When Sr₃Sb₂O₈ (R3̄m, no. 166) (+1% biaxial strain parallel to (0001)) is calculated with TM, the calculated energy gap is 2.83 eV.
When LaMnSiN (P4/nmm, no. 129) (-3.6% [001] uniaxial strain) is calculated with HSE, the calculated energy gap is 0.00 eV.
When HfMgTi₂P₂ (I4mm, no. 107) is calculated with HSE, the calculated energy gap is 0.00 eV.
When IrMgIn₃ (Pm3̄m, no. 221) is calculated with HSE, the calculated energy gap is 0.00 eV.
When ordered PbSe₀.₅Te₀.₅ (Pmn2₁, no. 31) is calculated with HSE, the calculated energy gap is 0.91 eV. In experiments on PbSe0.5Te0.5 (alloy, Fm-3m), the band gap is 0.3 eV (300 K, optical gap).
When Pb₃In₂O₆ (I4/mmm, no. 139) is calculated with r²SCAN+rVV10, the calculated energy gap is 1.59 eV.
We ran GFN1-xTB (tight binding) on GeSi7C2 (Imm2) (+0.75% shear strain between [010] and [001]) and found that its calculated energy gap is 0.00 eV.
When Cu3Sb (Pm-3m) is calculated with revTPSS, the calculated energy gap is 0.00 eV.
When BaYAgSe₃ (Cmcm, no. 63) is calculated with GW (G₀W₀@r²SCAN), the calculated energy gap is 2.34 eV.
We ran GAM on Sc₂InO (R3̄m, no. 166) and found that its calculated energy gap is 0.00 eV.
We ran HSE on orthorhombic chromium monoboride (+1.5% [001]/[010] shear strain) and found that its calculated energy gap is 0.00 eV. When unstrained CrB (orthorhombic, Bf type, Cmcm) is measured, the band gap is 0 eV (metallic, no gap).
When Tl2TaSBr5 (I4mm) is calculated with HSE, the calculated energy gap is 2.70 eV.
When BeO (beryllium monoxide) (P4₂/mnm, no. 136) ((100) biaxial strain, ε_∥ = +3%, ε_⊥ = 0) is calculated with r²SCAN, the calculated energy gap is 7.49 eV. In experiments on unstrained BeO (wurtzite, P63mc), the band gap is 10.59 eV.
When Ta₂W₃CrN₆ (C2/m, no. 12) is calculated with PBEsol+DMFT, the calculated energy gap is 0.00 eV.
We ran HSEsol on NbSn₂Se₂S₄ (C2/m, no. 12) and found that its calculated energy gap is 0.00 eV.
When InAl₅As₅Sb (Cm, no. 8) (uniaxial strain ∥ [010]: +1.6%, transverse dimensions constant) is calculated with B1WC, the calculated energy gap is 1.71 eV.
When MoMnGaC (P-3m1) is calculated with HSE, the calculated energy gap is 0.00 eV.
When GaAl₆Sb₄As₃ (R3m, no. 160) (+1.5% biaxial strain parallel to (0001)) is calculated with r²SCAN, the calculated energy gap is 0.59 eV.
We ran M11-L on TaTiW₂ (Fm3̄m, no. 225) and found that its calculated energy gap is 0.00 eV.
When ordered SrNi₂Mg₁.₅Zn₁.₅ (P6/mmm, no. 191) is calculated with OFR2, the calculated energy gap is 0.00 eV.
When B₂NP (Pmma, no. 51) is calculated with HSEsol, the calculated energy gap is 0.61 eV.
We ran B3PW91 on A-type yttrium sesquioxide (P3̄m1, no. 164) (-2% [112̄0] uniaxial strain) and found that its calculated energy gap is 6.09 eV. Measurements on unstrained Y2O3 (Ia-3) find a band gap of 5.6 eV (approximate value).
When Ag₂Cd₃Sn (C2/m, no. 12) (same cell size and shape as Ag₂In₃Sn) is calculated with r²SCAN, the calculated energy gap is 0.00 eV.
We ran HSE on ordered CaMg₀.₅Hg₀.₅Sb₂ (I4̄m2, no. 119) and found that its calculated energy gap is 0.00 eV.